| formula | space group | system | theory | remark | result | experiment |
|---|---|---|---|---|---|---|
| Pd5NiGe3 | Amm2 | +1.2% uniaxial strain along [010] | PBEsol | - | volume 14 Å³/atom | - |
| AlO4RbSi | P6_3 | +3% uniaxial strain along [11-20], other dimensions held | PBE | - | computed band gap 4.4 eV | - |
| GaScN2 | P3m1 | - | HSE06 | - | computed smallest direct gap 3.297 eV | - |
| B2 AuTi | - | - | PBEsol | - | density 12.16 g/cm³; mean distance to the nearest neighbour 2.790 Å; lattice constant a 3.222 Å; mean distance from the Au site to its 8 nearest neighbours 2.790 Å | a = 3.254 Å (diffraction) |
| SiSn | R-3m | - | PBE | - | lowest optical phonon at the zone centre (negative if imaginary) 53.34 cm⁻¹ | - |
| matlockite-type SrFCl | P4/nmm | - | PBEsol | without LO-TO splitting | highest zone-center phonon 311 cm-1 | - |
| N2NbV | P3m1 | +2% uniaxial strain along [1-100], other dimensions held | PBE | doubtful: the average over energy may be far from the value at the Fermi level itself, and can even change the other way | density of states within about 0.2 eV of the Fermi level 0.594 states/eV per atom | - |
| antifluorite Li2S | - | -2% biaxial strain in the (001) plane | GW (G0W0@PBE) | - | computed band gap 4.9 eV | - |
| AlCo2Ti | P4/mmm | -2.4% uniaxial strain along [001] | PBEsol | - | lowest optical phonon at the zone centre (negative if imaginary) 203.7 cm⁻¹ | - |
| Co2NiSi2Ti | Pmn2_1 | - | PBE | - | volume 12 Å³/atom | - |
| Ge3N8Sn3 | R-3m | +1% biaxial strain in the (11-20) plane | rSCAN | - | electron effective mass 0.14 m_e | - |
| MoO6Re | Cmmm | - | r²SCAN | - | volume 15 Å³/atom | - |